Se1 V1 (#194), uniaxial strain ∥ [1-100]: +1.6% by PBEsol (remark: not the ground state) -> net spin moment 1.0 μ_B/atom
Hg2CuTi-type Mn2CoGe, (001)-plane biaxial strain: -1.5% by LDA -> net spin moment 0.7 μ_B/atom; vs lab value: unstrained Mn2CoGe (F-43m): saturation moment per atom = 0.7475 μB (polycrystal, 5 K, SQUID)
VClBr3 (Pmn21), at 0.5 GPa by LDA -> net spin moment 0.2 μ_B/atom
Co2 Ga1 Ir2 Ti2 Zn1 (#115) by rVV10 -> net spin moment 0.1 μ_B/atom